Computed values

[VASP (PBE, half hole)] Si–CH₂–Si dimer with H₃CO on the left and OCH₃ on the right at −1% applied strain: oxygen 1s binding-energy shift ΔE_B = -0.20 eV, Si 2p CLS (right atom) = 0.98 eV
[r2SCAN+rVV10] F₂Li₁₁O₁₂Ta₃ (No. 1): E_form = -2.79 eV per atom
[PBE] La2Ru (Pnnm): volume per atom = 32.2 Å3/atom
[r²SCAN] Cu₃FeSe₄ (No. 215): maximum local moment m_max = 3.09 μ_B, saturation magnetization = 0.21 T, abs((N_↑ − N_↓)/(N_↑ + N_↓)) at E_F = 94 %, ferromagnetic stabilization energy relative to the lowest competing magnetic order = 35 meV per magnetic atom
[our DFT code (PBEsol)] Si: silicon with 1 B added and 3 Si removed, in charge state −2, structure 22a4dc: E_rel (start = 0) = 0.02 eV
[r²SCAN] NiAs-type MgTe (No. 194): total magnetic moment per atom = 0.00 μB/atom
[HSE (33% exact exchange) defect energies in mass action] lithium-doped ZnSe with a dopant concentration of 10^16 cm⁻³, annealed at 450 °C after growth at 1000 °C, an anion share of 0.55 and a hydrogen partial pressure of 10^0 bar: log10 of the hole concentration in cm⁻³ = 15.99, log10 of the compensating charge density in cm⁻³ = 14.39
[r²SCAN] UO3 (Pm-3m): Wulff-averaged surface energy = 0.51 J m-2, largest {hkl} Wulff area fraction = 99 %, Wulff shape flatness = 1, crystal elongation from the Wulff construction = 1, formation energy of a 5 nm nanoparticle = -3.136 eV per atom
[HSE06] I₂Pb (No. 129): calculated band gap = 2.33 eV [measured: I2Pb (P-3m1): band gap 2.55 eV (a direct gap, at about 4 K, from the exciton series)]
[r²SCAN] CPb₂Th₂ (No. 164): volume per atom = 26.4 Å3/atom
[r²SCAN] Cu₂GeS₄Ti (No. 8): ρ_calc = 4.49 g/cc, ΔE vs. competing phases = 86 meV atom⁻¹, density of states at the Fermi level = 0.13 per eV per atom
[r²SCAN] Al₃BN₃P (No. 156): volume per atom = 10.9 Å3/atom
[PySCF (B3LYP, small basis)] HF with O=C(O)C(Cl)(Cl)Cl, 250 °C, 3000 Pa (remark: the pressure is the additive's, beside 1,000 Pa of HF): helper TS energy on nitride = -0.42 eV, branching fraction of the additive-assisted channel in nitride etching = 0.33, additive-assisted transition-state energy on oxide = 0.03 eV, log10 etch rate (nitride, nm/min) = -2.03, log₁₀ of the selectivity S for nitride = 1.96
[VASP (PBEsol with hybrid band edges)] zinc-doped GaP with a dopant concentration of 10^19.3 cm⁻³, annealed at 550 °C after growth at 720 °C, an anion share of 0.9 and a hydrogen partial pressure of 10^−1 bar: log10 of the hole concentration in cm⁻³ = 18.55, acceptor transition level relative to the VBM = 0.0451 eV, log10 dopant solubility [cm^-3] = 18.50, dopant chemical potential relative to saturation = 0.252 eV
[an optimally tuned hybrid (PBE-based)] ILi₃O (No. 221): short-range HFX fraction α_SR (tuned) = 28.2 %, spread of the Wannier function used for tuning = 1.09 Å²
[r²SCAN] As₃Cu₃La₂ (No. 182): volume per atom = 23.1 Å3/atom
[r²SCAN] B₄BrKO₆ (No. 143): ρ_calc = 1.75 g/cc, energy of cohesion = 6.04 eV per atom
[PBEsol] B₂Fe₂Sm (No. 70): E_form = -0.39 eV per atom
[r²SCAN] PrPdSn (P-62m): volume per atom = 23.4 Å3/atom [measured: PrPdSn (Pnma): volume 23.26 Å³/atom (diffraction)]
[r2SCAN+D3] BrClF₄La₂ (No. 160): E_form = -3.89 eV per atom
[r²SCAN] Ti2Nb3Ge3 (Cmcm), interstitial He: E_b of one added He atom = -2.25 eV, ΔV on adding one He atom = 4.7 Å^3, change in total cell magnetisation on addition of one helium atom = 0.00 μ_B
[r²SCAN] beta-AuCd, (111) face: surface energy γ = 0.83 J m-2
[HSE06] N₄P₂Sr (No. 4): calculated smallest valence-to-conduction band separation at the same k-point = 5.58 eV
[r²SCAN] RbNaMoO4 (I-4): ρ_calc = 3.18 g/cc, energy of cohesion = 4.90 eV per atom